Computed values

| Formula | Space group | Case | experiment | Theory | Remark | Result |
|---|---|---|---|---|---|---|
| ZrSn2S6 | P-31m, trigonal | freestanding sheet, 3-layer | - | GW (G₀W₀@PBE) | - | calculated bandgap 1.97 eV |
| Hf5Ru4Zn | P4/mmm | - | - | BEEF-vdW | - | electronic DOS in a window of about ±0.4 eV centered on the Fermi energy 0.335 states/eV per atom |
| AuAlS2 | P2/c, monoclinic | - | - | HSE06 | - | a-axis lattice constant 6.956 Å; cell length b 3.549 Å; length of lattice vector c 6.152 Å; theoretical density 6.353 g cm⁻³; nearest-neighbor distance averaged over all atoms 2.346 Å; lattice angle β of the conventional cell 97.47 ° |
| La5Pd2Au | I4/mcm | neutral Pd vacancy, 32-atom cell, from the pure elements | - | PBEsol | - | energy of formation 2.14 eV |
| SnGeSiO6 | P312, trigonal | - | - | PBEsol | - | lowest zone-center optical phonon frequency (negative if imaginary) 199.3 cm⁻¹; average electronic part of the relative permittivity 4.204; zero-frequency electronic refractive index (directional average) 2.050; birefringence (ne − no) -0.034 |
| Co2Pd3Ni4 | C2/m, monoclinic | - | - | r2SCAN | - | atomic volume 12.2 Å^3/atom |
| FeIr2Rh | I-4m2 | (100) surface, 5.6 Å film | - | BEEF-vdW | - | electronic DOS in a window of about ±0.2 eV centered on the Fermi energy 1.460 states/eV per atom; electron spin polarization in an energy window around EF -11.47 %; maximum atom-resolved spin moment 3.057 Bohr magnetons |
| ScCu9In2 | C2/m | neutral H interstitial, 36-atom cell, from the pure elements | - | PET-MAD-S 1.6 (machine-learned potential) | - | energy of formation 0.11 eV |
| MgSnPb3Se5 | Cm, monoclinic | - | - | optB88-vdW | doubtful: it includes the strain energy of another functional's geometry | energy relative to the composition-weighted average of MgPb4Se5 and MgSn4Se5 in their C2/m forms -0.021 meV per atom |
| Au2Ag7InSn2 | Amm2, orthorhombic | Ag_Au^0 center, 36-atom supercell | - | PBEsol | - | electronic DOS in a window of about ±0.4 eV centered on the Fermi energy 0.305 states/eV per atom |
| HfTi2SnS8 | P3m1, trigonal | As_S center (site 6 of 8), 1 of 24 replaced | - | HSE06+D3(BJ) | doubtful | substitution energy 2.51 eV |
| Mo2RhCo | P4/mmm, tetragonal | W_Mo center, 1 of 16 replaced | - | r2SCAN | - | a-axis lattice constant 3.782 Å; length of lattice vector c 3.812 Å; ⟨d⟩ from the doped site to its 12 NNs 2.681 Å; per-atom volume change ΔV/V0 0.075 % |
| HfZrAg | I4mm | (110) surface, 9.0 Å film | - | r2SCAN | - | nearest-neighbor distance averaged over all atoms 2.900 Å; z_max − z_min of the slab's atomic positions 6.808 Å; shortest interatomic distance d_min 2.861 Å |
| Ta5Mo | P-3m1, trigonal | W_Mo center, 1 of 6 replaced | - | BEEF-vdW | doubtful: it includes the strain energy of another functional's geometry | substitution energy 0.15 eV |
| BeCu2Br4 | I-42m, tetragonal | - | - | PBEsol | - | conduction-band effective mass 0.25 mₑ |
| La5In2As | I4/mcm, tetragonal | As_In^0 center, 32-atom host supercell, chemical potentials taken from the elemental phases | - | r2SCAN+SOC | doubtful: it includes the strain energy of another functional's geometry | energy of formation -1.56 eV |
| MgYZn | P31m, trigonal | Cd_Mg center, 1 of 9 replaced | - | vdW-DF3-opt2 | doubtful: it includes the strain energy of another functional's geometry | substitution energy -0.37 eV |
| ordered CdS0.25Se0.75 | P3m1, trigonal | Hg_Cd center (site 3 of 8), 1 of 24 replaced | - | vdW-DF3-opt2 | - | calculated widest band gap in the vicinity of the Fermi level 0.320 eV; calculated ε(lowest unoccupied) − ε(highest occupied) 0.320 eV |
| InGa3P3As | R3m, rhombohedral | Si_As center, 1 of 4 replaced | - | r2SCAN | doubtful: the moment doesn't fit the electron count, so bands are partly filled on this k-mesh | total spin moment ms of the cell 0.556 Bohr magnetons; maximum atom-resolved spin moment 0.117 Bohr magnetons |
| Fe2Co3Ge(10-10) | P-3m1, trigonal | d_slab = 3.4 Å | - | PBEsol+DMFT | - | highest long-lived on-site d-electron moment in the paramagnetic (PM) phase 2.739 Bohr magnetons; highest instantaneous on-site magnetic moment of the d electrons 2.887 Bohr magnetons |
| stannite Cu2ZnGeSe4 | I-42m, tetragonal | Fe_Cu center, 1 of 8 replaced | undoped Cu2ZnGeSe4 (tetragonal): band gap 1.63 eV | HISS | - | calculated widest band gap in the vicinity of the Fermi level 0.819 eV; calculated ε(lowest unoccupied) − ε(highest occupied) 0.819 eV; total spin moment ms of the cell 3 Bohr magnetons; maximum atom-resolved spin moment 2.859 Bohr magnetons |
| Sr2SnO4 | P42/ncm, tetragonal | C_O center (site 1 of 3), 1 of 16 replaced | undoped Sr2SnO4 (Cmce): optical gap 4.6 eV (roughly, at an unstated temperature, by optical absorption) | PBEsol | doubtful | calculated widest band gap in the vicinity of the Fermi level 0.504 eV |
| Mo3Pd13 | Amm2, orthorhombic | Cu_Pd center (site 1 of 7), 1 of 26 replaced | - | PBEsol | - | substitution energy 0.27 eV |
| La2PtAs2(10-10) | P63/mmc, hexagonal | d_slab = 11.3 Å | - | r2SCAN+D3(BJ)-ATM+SOC | doubtful: it includes the strain energy of another functional's geometry | surface energy per unit area 1.46 J/m2 |
| Ba2ZnTe2F2 | P-4m2 | Ga substituting for Zn, 1 in 4 | - | HSE06 | - | calculated widest band gap in the vicinity of the Fermi level 1.333 eV; calculated ε(lowest unoccupied) − ε(highest occupied) 0.000 eV |
| MnRh6Cd3In2 | Cmmm, orthorhombic | - | - | PBEsol | - | electronic DOS in a window of about ±0.4 eV centered on the Fermi energy 0.603 states/eV per atom; electron spin polarization in an energy window around EF 22.68 %; maximum atom-resolved spin moment 3.668 Bohr magnetons; energy relative to the composition-weighted average of MnRh6In5 and MnRh6Cd5 in their Cmmm forms -14.38 meV per atom |
| Ti6RuFe(100) | I4/mmm, tetragonal | d_slab = 6.3 Å | - | HSE06 | - | calculated bandgap 0.00 eV |
| BaVSn2F8(010) | P-1, triclinic | d_slab = 16.5 Å | - | HISS | - | magnetic moment 0.25 Bohr magnetons per atom |
| LuLaO2 | R-3m | neutral La vacancy, 28-atom cell | - | r2SCAN | - | average outward movement of the atoms coordinating the defect site 0.044 Å; maximum atomic displacement in the host lattice 0.060 Å |
| ScNiCu | I4mm | Pt substituting for Cu, 1 in 9 | - | SG4 | - | electronic DOS in a window of about ±0.4 eV centered on the Fermi energy 0.715 states/eV per atom |
| Ca2BiO4 | I41/amd, tetragonal | Sb_Bi center, 1 of 4 replaced | - | HSE06 | - | substitution energy -2.69 eV |
| Fe6GaGe | P-6m2, hexagonal | - | - | r2SCAN | - | electronic DOS in a window of about ±0.4 eV centered on the Fermi energy 0.541 states/eV per atom; electron spin polarization in an energy window around EF -30.14 %; maximum atom-resolved spin moment 2.478 Bohr magnetons |